Calculated properties

Compound & Space group & Case & Theory & Remark & Result & experiment \\
\hline
Ca2CuO3 & Immm & - & BLYP & in its own antiferromagnetic order & magnetization M 0.00 μ_B/atom & - \\
rhombohedral bismuth triselenide & R-3m, no. 166 & - & r2SCAN+rVV10, Reuss's bound, as under hydrostatic pressure & - & B_0 30 GPa & bulk modulus = 53 GPa (rhombohedral tetradymite, 300 K, high-pressure powder XRD) \\
LaAu & Pnma & - & DFT (PBE) & - & ΔE_f -0.83 eV/atom & - \\
hP12-tungsten diboride & - & - & BEEF-vdW & - & B_0 322 GPa & bulk modulus = 349 GPa (powder, ultrasonic) \\
CaAlSiN3 & Cc & - & DFT (PBEsol) & - & ΔE_f -1.42 eV/atom & - \\
rutile magnesium difluoride & P42/mnm, no. 136 & - & LAK & without LO-TO splitting & highest-frequency Γ mode without LO–TO splitting 529 cm^-1 & highest zone-centre phonon = 511.2 cm⁻¹ (rutile, single crystal, 300 K, Raman spectroscopy) \\
farringtonite Mg3(PO4)2 & P21/c & - & PET-OMATPES (a learned potential that was trained on r2SCAN), at its own relaxed structure and not DFT's & - & ΔE_f -2.85 eV/atom & formation enthalpy = -3743.3 kJ/mol (298 K) \\
scheelite strontium tungsten oxide & I41/a, no. 88 & - & PET-OMAD, harmonic, on a structure that the potential relaxed and DFT didn't & without LO-TO splitting & highest-frequency Γ mode without LO–TO splitting 906 cm^-1 & highest zone-centre phonon = 921 cm⁻¹ (room-temperature Raman scattering) \\
CoZr2 & I4/mcm, no. 140 & - & HSE06+D3 & - & ΔE_f -0.12 eV/atom & formation enthalpy = -79.19 kJ/mol (298 K, direct synthesis calorimetry) \\
Ru2CeSi2 & I4/mmm, no. 139 & - & HSE06+D3 & - & lattice constant a 4.155 Å; c-axis length 9.546 Å & a = 4.185, c = 9.794 Å (diffraction) \\
L10 iron platinum & P4/mmm, no. 123 & - & optB88-vdW & - & ΔE_f -0.22 eV/atom & formation enthalpy = -45.9 kJ/mol, or -0.238 eV per atom (give or take 0.02) \\
SbSBr (antimony sulfide bromide) & Pnma, no. 62 & lattice parameters and atomic positions from r2SCAN+rVV10 & QSGW & - & theoretical bandgap energy 2.98 eV & optical gap = 2.2 eV (approximate, light absorption) \\
SnCaSiO5 & C2/c, no. 15 & - & DFT (PBE) & - & ΔE_f -2.48 eV/atom & - \\
perovskite TiYO3 & - & - & DFT (PBEsol) & - & magnetization M 0.20 μ_B/atom & saturation moment per atom = 0.16 μB (orthorhombic GdFeO3-type perovskite, single crystal, magnetometry) \\
Zr2InC MAX phase & P63/mmc & - & HSEsol & - & B_0 136 GPa & bulk modulus = 127 GPa (211 MAX phase, hexagonal, powder, high-pressure XRD in DAC) \\
rhombohedral caesium germanium bromide & R3m, no. 160 & - & optB86b-vdW & - & ΔE_f -1.17 eV/atom & - \\
cubic gadolinium(III) oxide & - & geometry optimized with r2SCAN & LC-ωPBE & - & theoretical bandgap energy 10.32 eV & band gap = 5.4 eV (at an unstated temperature) \\
BeBr2 & Ibam & - & DFT (PBE) & - & mean atomic volume 35.9 A^3/atom & volume = 26.77 Å³/atom (diffraction) \\
SrCrO4 (strontium chromate(VI)) & P21/c, no. 14 & - & r2SCAN+D4 & - & mean atomic volume 14.2 A^3/atom & volume = 14.26 Å³/atom (diffraction) \\
rock-salt europium monosulfide & - & - & rVV10 & - & B_0 58 GPa & bulk modulus = 61 GPa (298 K) \\
ilmenite NaBiO3 & R-3 & - & HSE06 hybrid DFT & - & mean atomic volume 14.4 A^3/atom & volume = 14.31 Å³/atom (diffraction) \\
RbCaF3 (rubidium calcium trifluoride) & Pm-3m, no. 221 & - & revTPSS & - & orientation-averaged shear modulus G 27.3 GPa; Young's modulus of a randomly oriented polycrystal 69.0 GPa; orientation-averaged Poisson's ratio 0.261; C11 106 GPa; C12 19.0 GPa; C13 19.0 GPa & shear modulus = 27.28 GPa (cubic perovskite, 298 K, Hill average of measured single-crystal elastic constants, ultrasonic pulse), Poisson's ratio = 0.27 (cubic perovskite, 298 K, Hill average of measured single-crystal elastic constants, ultrasonic pulse) \\
B2 cobalt monoaluminide & - & - & DFT (PBEsol) & - & lattice constant a 2.824 Å & a = 2.86 Å \\
monoclinic Cu2GeS3 & Cc & - & B3LYP & - & B_0 62 GPa & - \\
SiI4 (silicon(IV) iodide) & Pa-3, no. 205 & - & vdW-DF-cx & - & ΔE_f -0.32 eV/atom & formation enthalpy = -199.2 kJ/mol, or -0.4129 eV/atom (298 K) \\
RbPb2Cl5 & P21/c & - & PBE0 & - & ΔE_f -1.49 eV/atom & - \\
rhombohedral perovskite caesium germanium iodide & - & - & r2SCAN-L & - & theoretical minimum direct band gap 1.16 eV & band gap = 1.6 eV \\
paramelaconite (Cu4O3) & - & - & HSEsol & - & mean atomic volume 11.6 A^3/atom & volume = 12.09 Å³/atom (diffraction) \\
Mg2Pb & Fm-3m & - & r2SCAN meta-GGA & - & B_0 42 GPa & bulk modulus = 38.6 GPa \\
AuCu3-type In3Tm & - & - & PET-OMat (a learned potential that was trained on PBE), at its own relaxed structure and not DFT's & - & ΔE_f -0.37 eV/atom & - \\
zinc-blende copper monobromide & - & - & optB88-vdW & - & TO phonon frequency at Γ 126 cm^-1 & zone-centre TO phonon = 135 cm⁻¹ (zincblende, 40 K) \\
Sn4As3 & R-3m, no. 166 & - & LAK & - & lattice constant a 4.202 Å; c-axis length 38.800 Å & a = 4.09, c = 36.06 Å (laitakarite type) \\